crystal	symmetry	case	method	remark	result	observed
monoclinic CsK2Ag2H5	C2/m	-	DFT-HSE06	doubtful	calculated direct gap Eg,dir 1.471 eV	-
rhombohedral Hg2Zn3S2Se3	R3m	-	DFT-HSE06	-	calculated direct gap Eg,dir 0.866 eV	-
monoclinic Ag2Ga2S3Te	C2	+3% biaxial (001) strain at constant perpendicular cell length	DFT-HSE06	-	calculated direct gap Eg,dir 1.708 eV; total energy per atom referenced to zero strain 15.40 meV/atom; avg. in-plane stress (+ = tension) 3.258 GPa	-
trigonal BaSr2TiSn2O9	P3m1	-	GW (G0W0@r²SCAN)	-	calculated direct gap Eg,dir 5.237 eV	-
cubic TiRuIrGa	F-43m	-	DFT-HSE06	-	calculated direct gap Eg,dir 0.606 eV	-
rhombohedral Na2CaPbBr6	R3	-	DFT-HSE06	-	calculated direct gap Eg,dir 4.848 eV	-
rhombohedral TiSn3S7Se	R3m	-	HSE12	-	calculated direct gap Eg,dir 1.603 eV	-
tetragonal Na2Mg2PSb	P4mm	-	evGW0@r²SCAN	-	calculated direct gap Eg,dir 1.945 eV	-
CaGeP2O8	C2/m	-	DFT-HSE06	-	calculated direct gap Eg,dir 6.366 eV	-
monoclinic Tl4AgBr3I2	C2/m	-	DFT-PBEsol	-	calculated direct gap Eg,dir 1.963 eV	-
monoclinic magnesium metagermanate	P21/m	(001)-plane biaxial strain: +3.6%	HSE06+D3	-	calculated direct gap Eg,dir 4.971 eV; total energy per atom referenced to zero strain 24.03 meV/atom; avg. in-plane stress (+ = tension) 8.899 GPa	unstrained MgGeO3 (Pbca): optical gap 5.68 eV (polycrystal, 295 K, diffuse reflectance)
CsAlTe2	I4/mcm	-	GW (G0W0@r²SCAN)	-	calculated direct gap Eg,dir 3.583 eV	-
monoclinic CsI2	C2/m	sheared by +6.75% between the [010] and [100] axes	DFT-HSE06	-	calculated direct gap Eg,dir 2.637 eV; total energy per atom referenced to zero strain 2.042 meV/atom; shear stress τ 0.164 GPa	-
GeS	Cmc21	on the lattice of SnS	optB86b-vdW	-	calculated direct gap Eg,dir 1.701 eV	unstrained GeS (Pnma): smallest direct gap 1.7 eV (single crystal, 20 K, photoreflectance)
Ga5P3Sb2	I-4m2	-	DFT-HSE06	-	calculated direct gap Eg,dir 1.236 eV	-
Mg2Si	Fm-3m	-	DFT-HSE06	-	calculated direct gap Eg,dir 2.532 eV	smallest direct gap 2.17 eV (roughly, at 77 K, by reflectivity)
YAlF6	Fm-3m	+3% biaxial strain in the (001) plane, other dimensions held	LDA (VWN)	-	calculated direct gap Eg,dir 6.814 eV	-
tetragonal Cs2Ca2AsSb	P4mm	-	SCAN	-	calculated direct gap Eg,dir 2.007 eV	-
monoclinic HSbS2	C2/m	(010)-plane biaxial strain: +0.8%	HSE06+D3(BJ)	-	calculated direct gap Eg,dir 2.196 eV; total energy per atom referenced to zero strain 0.435 meV/atom; avg. in-plane stress (+ = tension) 0.411 GPa	-
rhombohedral Cd3Mg2S4Te	R3m	-	r²SCAN0	-	calculated direct gap Eg,dir 2.343 eV	-
monoclinic K2PbHfTe4	P2/m	-	BEEF-vdW	-	calculated direct gap Eg,dir 0.570 eV	-
orthorhombic Rb2CdI3Cl	Immm	lattice parameters set to Rb2MgI3Cl values	DFT-r2SCAN	-	calculated direct gap Eg,dir 2.395 eV	-
tetragonal TiGeO4	I-4m2	-	DFT-HSE06	-	calculated direct gap Eg,dir 4.265 eV	-
trigonal ordered In0.5Al0.5N	P3m1	under 4 GPa	MN15	-	calculated direct gap Eg,dir 3.816 eV	In0.5Al0.5N (alloy, wurtzite, P63mc): optical gap 2.56 eV (film, sputtered on sapphire, degenerate n-type 10^20-10^21 cm-3, Burstein-Moss shifted)